Simulation summary

1. As2Ga3P (Imm2): GGA-PBE mean atomic volume 22.9 Å³/atom
2. TiSiO4 (Cmmm): rigid-ion Morse (force field) mean atomic volume 9.4 Å³/atom
3. Au5Sb (R32): GGA-PBEsol mean atomic volume 18.1 Å³/atom
4. 6H-zinc sulfide: Stillinger-Weber (force field) mean atomic volume 19.7 Å³/atom; vs lab value: ZnS (8-layer polytype, P63mc): volume 19.71 Å³/atom (diffraction)
5. SnSi2Ge3C6 (Cm): GFN1-xTB (tight binding) mean atomic volume 12.1 Å³/atom
6. AlInN2 (Pmn21): GGA-PBE mean atomic volume 13.1 Å³/atom
7. Al5As3P2 (R3m): MACE-MPA-0+D3(BJ) (machine-learned potential) mean atomic volume 21.7 Å³/atom
8. HfSe4Zr (R-3m): PET-OMat-S (machine-learned potential) mean atomic volume 22.3 Å³/atom
9. Al3InN4 (Pmmm): revPBE mean atomic volume 9.8 Å³/atom
10. GeO8SnZr2 (I-42m): MACE-MPA-0+D3(BJ) (machine-learned potential) mean atomic volume 11.1 Å³/atom
11. Y2CaSe4 (Fd-3m): DFT-LDA mean atomic volume 29.0 Å³/atom
12. ScAlN2 (R-3m): GGA-PBEsol mean atomic volume 9.7 Å³/atom
13. Pt3NiSi4 (Cmc21): GGA-PBEsol mean atomic volume 14.2 Å³/atom
14. CoFe2 (Fmmm): EAM (force field) mean atomic volume 11.5 Å³/atom
15. TiSi (Cmmm): PET-MAD-S 1.6 (machine-learned potential) mean atomic volume 14.5 Å³/atom
16. S2Sb2SnTe2 (R3m): rev-vdW-DF2 mean atomic volume 28.2 Å³/atom
17. AlGa3AsP3 (R3m): PET-MAD-S 1.6 (machine-learned potential) mean atomic volume 20.9 Å³/atom
18. SSeSn (Cm): PBE+D3(BJ) mean atomic volume 24.0 Å³/atom
19. Pb2SeTe (R-3m): MACE-MPA-0 (machine-learned potential) mean atomic volume 32.8 Å³/atom
20. CdHgTe2 (P3m1): Stillinger-Weber (force field) mean atomic volume 33.8 Å³/atom
21. NiPd (R-3m): PET-OMat-S (machine-learned potential) mean atomic volume 13.3 Å³/atom
22. beta-Ga2O3 (C2/m): GGA-PBE mean atomic volume 11.0 Å³/atom; vs lab value: volume 10.44 Å³/atom (273 K, diffraction)
23. Be2SSe (P-4m2): GGA-PBE mean atomic volume 15.9 Å³/atom
24. As2In4PSb (Pmm2): GFN1-xTB (tight binding) mean atomic volume 29.0 Å³/atom